Computed values

- AuSbAsCl in P3m1: PBE+D3(BJ) lattice constant a 3.653 Å, lattice constant c 17.59 Å, density 7.011 g/cm³, mean distance to the nearest neighbour 2.533 Å
- Nb4CN3 in P3m1, -1.5% (0001) biaxial strain: DFT (PBE) lattice constant a 3.170 Å, lattice constant c 12.10 Å, density 6.711 g/cm³, mean distance to the nearest neighbour 2.004 Å, shortest distance from Nb to its first shell of neighbours 1.975 Å, longest distance from Nb to its first shell of neighbours 2.116 Å
- B4 ZnO: DFT (PBEsol) lattice constant a 3.230 Å, lattice constant c 5.214 Å, density 5.737 g/cm³, mean distance to the nearest neighbour 1.969 Å, shortest distance from O to its first shell of neighbours 1.969 Å, longest distance from O to its first shell of neighbours 1.976 Å; vs experiment: a = 3.25, c = 5.206 Å, density 5.606 g/cm³ (zincite)
- VNbCSi in R3m: DFT (PBE) lattice constant a 3.040 Å, lattice constant c 19.46 Å, density 5.884 g/cm³, mean distance to the nearest neighbour 2.225 Å
- Ge7Sn in Cm: DFT (PBEsol) lattice constant a 15.16 Å, lattice constant b 4.080 Å, lattice constant c 7.064 Å, density 5.381 g/cm³, mean distance to the nearest neighbour 2.478 Å, β of the conventional cell 117.7 °
- Na2HgO2 in I4/mmm, +1.6% biaxial strain in the (001) plane: DFT (PBE) lattice constant a 3.523 Å, lattice constant c 13.45 Å, density 5.541 g/cm³, mean distance to the nearest neighbour 2.143 Å, shortest distance from Hg to its first shell of neighbours 2.009 Å, longest distance from Hg to its first shell of neighbours 2.009 Å; vs experiment: unstrained Na2HgO2 (I4/mmm): a = 3.42, c = 13.32 Å (diffraction)
- In6P3As2Sb in P-4m2, under uniaxial strain of -2.4% in the [110] direction: DFT (PBEsol) lattice constant a 4.253 Å, lattice constant c 18.31 Å, density 5.284 g/cm³, mean distance to the nearest neighbour 2.593 Å, shortest distance from In to its first shell of neighbours 2.567 Å, longest distance from In to its first shell of neighbours 2.761 Å
- Ba2TiSnO6 in P4/mmm, +0.5% (001) biaxial strain: DFT (PBE) lattice constant a 4.140 Å, lattice constant c 8.170 Å, density 6.372 g/cm³, mean distance to the nearest neighbour 2.196 Å, shortest distance from Ti to its first shell of neighbours 1.962 Å, longest distance from Ti to its first shell of neighbours 2.070 Å
- BaSnTi2O6 in P4/mmm: DFT (PBEsol) lattice constant a 3.943 Å, lattice constant c 7.867 Å, density 6.079 g/cm³, mean distance to the nearest neighbour 2.122 Å
- Pb2ZrSnO6 in P4mm, at 7.5 GPa: DFT (PBEsol) lattice constant a 5.711 Å, lattice constant c 4.115 Å, density 8.914 g/cm³, mean distance to the nearest neighbour 2.117 Å
- Zr4CN3 in Cmmm, +1.5% biaxial strain in the (001) plane: DFT (PBE) lattice constant a 6.643 Å, lattice constant b 9.387 Å, lattice constant c 3.242 Å, density 6.882 g/cm³, mean distance to the nearest neighbour 2.317 Å, shortest distance from N to its first shell of neighbours 2.321 Å
- Er2Cr15Ga2C3 in R-3m: DFT (PBE) lattice constant a 8.683 Å, lattice constant c 12.69 Å
- CuBiS2 in Pnma, +3.6% (001) biaxial strain: DFT (PBE) lattice constant a 6.510 Å, lattice constant b 4.090 Å, lattice constant c 13.87 Å, density 6.054 g/cm³, mean distance to the nearest neighbour 2.411 Å, shortest distance from S to its first shell of neighbours 2.316 Å; vs experiment: CuBiS2 (Pnma): a = 6.134, b = 3.911, c = 14.548 Å (diffraction, on the paper's own axes); unstrained CuBiS2 (emplectite, Pnma): density 6.38 g/cm³ (298 K, specific gravity)
- Li4Cr3Mn3O12 in F222: PBE+U lattice constant a 5.671 Å, lattice constant b 8.891 Å, lattice constant c 17.00 Å
- SnCd3Se2Te2 in P4mm, +3% biaxial strain in the (001) plane: rev-vdW-DF2 lattice constant a 4.354 Å, lattice constant c 11.74 Å, density 6.485 g/cm³, mean distance to the nearest neighbour 2.850 Å, shortest distance from Se to its first shell of neighbours 2.793 Å, longest distance from Se to its first shell of neighbours 3.079 Å
- SnSiO4 in Cmmm: DFT (PBE) lattice constant a 6.328 Å, lattice constant b 6.506 Å, lattice constant c 2.979 Å, density 5.708 g/cm³, mean distance to the nearest neighbour 1.854 Å, shortest distance from Si to its first shell of neighbours 1.775 Å
- NbMoO4 in C2/m, +1.2% (010) biaxial strain: r2SCAN meta-GGA lattice constant a 9.432 Å, lattice constant b 3.991 Å, lattice constant c 8.105 Å, density 6.000 g/cm³, mean distance to the nearest neighbour 1.983 Å, shortest distance from Nb to its first shell of neighbours 1.948 Å
- LuGa2AlO6 in R3, R3 order with 100% unlike pairs: DFT (PBE) lattice constant a 5.145 Å, lattice constant c 13.90 Å, density 6.839 g/cm³, mean distance to the nearest neighbour 1.961 Å
- B2NP in P-3m1, at 2 GPa: rVV10 lattice constant a 2.629 Å, lattice constant c 14.09 Å, density 2.623 g/cm³, mean distance to the nearest neighbour 1.661 Å, shortest distance from N to its first shell of neighbours 1.518 Å, longest distance from N to its first shell of neighbours 1.518 Å
- Cd3Sb2 in Pn-3m: DFT (PBEsol) lattice constant a 6.705 Å, density 6.399 g/cm³, mean distance to the nearest neighbour 2.903 Å; vs experiment: Cd3Sb2 (monoclinic): density 7.07 g/cm³
- WMoS4 in P-6m2, +1.5% (0001) biaxial strain: PBE+D3(BJ) lattice constant a 3.198 Å, lattice constant c 12.04 Å, density 6.356 g/cm³, mean distance to the nearest neighbour 2.414 Å, shortest distance from Mo to its first shell of neighbours 2.410 Å, longest distance from Mo to its first shell of neighbours 2.410 Å
- PdNiGe2 in Pmn21, -2.4% biaxial strain in the (010) plane: DFT (PBE) lattice constant a 3.468 Å, lattice constant b 5.807 Å, lattice constant c 5.946 Å, density 8.608 g/cm³, mean distance to the nearest neighbour 2.425 Å, shortest distance from Ge to its first shell of neighbours 2.418 Å
- NbWS2Te2 in P3m1, under uniaxial strain of +2.4% in the [1-100] direction: PBE+D3(BJ) lattice constant a 3.444 Å, lattice constant c 12.80 Å, density 7.635 g/cm³, mean distance to the nearest neighbour 2.543 Å, shortest distance from W to its first shell of neighbours 2.438 Å, longest distance from W to its first shell of neighbours 2.741 Å
- Se3As2S11 in P-1, +1.6% uniaxial strain along [001]: PBE+D3(BJ) lattice constant a 7.753 Å, lattice constant b 9.534 Å, lattice constant c 11.25 Å, density 3.382 g/cm³, mean distance to the nearest neighbour 2.194 Å, shortest distance from As to its first shell of neighbours 2.140 Å